r2SCAN run on LaScAl2O6 in No. 44, -1.6% (001) biaxial strain finished: lattice constant a = 5.215 Å, lattice constant b = 7.295 Å, lattice constant c = 5.277 Å, density = 5.521 g/cm³, mean distance to the nearest neighbour = 1.946 Å, shortest distance from Sc to its first shell of neighbours = 2.173 Å
PET-OMat-S (machine-learned potential) run on YLuBi2 in No. 123 finished: formation energy = -0.78 eV/atom
HSE06+D3(BJ) run on UO2Br in No. 63, +2.4% axial strain in the [100] direction finished: magnetic moment = 0.25 μB/atom
rVV10 run on C20H8N2S4 in No. 4, pressure: 4.5 GPa finished: lattice constant a = 12.48 Å, lattice constant b = 3.611 Å, lattice constant c = 15.12 Å, density = 1.976 g/cm³, mean distance to the nearest neighbour = 1.280 Å, shortest distance from S to its first shell of neighbours = 1.733 Å [observed: C20H8N2S4 (P21): a = 12.581 Å (single crystal, 298 K, single-crystal X-ray diffraction, on the paper's own axes)]
HSE12 run on Ge3SeTe2 in No. 59, +2% (100) biaxial strain finished: theoretical band gap = 0.65 eV
r2SCAN run on MoCo3Si4 in No. 146, +1% (0001) biaxial strain finished: density of states within about 0.2 eV of the Fermi level = 0.710 states/eV per atom, energy relative to the unstrained cell = 2.545 meV/atom, mean in-plane stress, positive in tension = 3.258 GPa
rSCAN run on Ni2AuIn in No. 123 (remark: doubtful: it includes the strain energy of another functional's geometry) finished: formation energy = -0.10 eV/atom
MN15-L run on In3P2As in No. 119 finished: electron effective mass = 0.06 m_e
GAM run on FeCu2 in No. 69, +1.5% (001) biaxial strain (remark: not the ground state) finished: theoretical band gap = 0.00 eV
PET-OMat-S (machine-learned potential) run on MgPd4Cu4 in No. 139 finished: shear modulus (Hill average) = 48.75 GPa, Young's modulus (Hill average) = 130.3 GPa, elastic constant C11 = 210.2 GPa, elastic constant C12 = 68.24 GPa, elastic constant C13 = 114.5 GPa, elastic constant C33 = 177.9 GPa
SevenNet-l3i5 (machine-learned potential) run on YIn2AlN4 in No. 123 finished: volume = 12.7 Å³/atom
MN15 run on HgCd2Te3 in No. 8, fixed HgZn2Te3 cell finished: theoretical band gap = 2.18 eV
PBEsol run on Zr5IrIn4 in P4/mmm finished: density of states within about 0.2 eV of the Fermi level = 0.670 states/eV per atom
HSE06 run on NaCaCoH6 in F-43m finished: theoretical band gap = 4.48 eV
optB86b-vdW run on GaNF in No. 12 finished: electron effective mass = 1.60 m_e
MACE-MPA-0 (machine-learned potential) run on Sr7In3O2 in Cmmm finished: formation energy = -1.18 eV/atom
HSE06 run on PbSnO2 in No. 59 finished: theoretical band gap = 0.53 eV
GFN1-xTB (tight binding) run on RuCu7 in No. 225 finished: bulk modulus = 85 GPa
MS-B86bl run on Pd7In in No. 139, -3% axial strain in the [001] direction finished: density of states within about 0.2 eV of the Fermi level = 1.260 states/eV per atom
r2SCAN run on Sr2Cu2ZrSe5 in No. 12, +3% axial strain in the [010] direction finished: volume = 23.8 Å³/atom
PBEsol0 run on ZrSiS4 in I41/amd finished: theoretical band gap = 3.17 eV
PBEsol run on YGaO3 in No. 74 finished: theoretical smallest direct gap = 3.876 eV
PET-OMat-S (machine-learned potential) run on ScRh4Ga3 in No. 47 finished: formation energy = -0.79 eV/atom
PBEsol run on Ti2Pt6B in No. 225 finished: magnetic moment = 0.28 μB/atom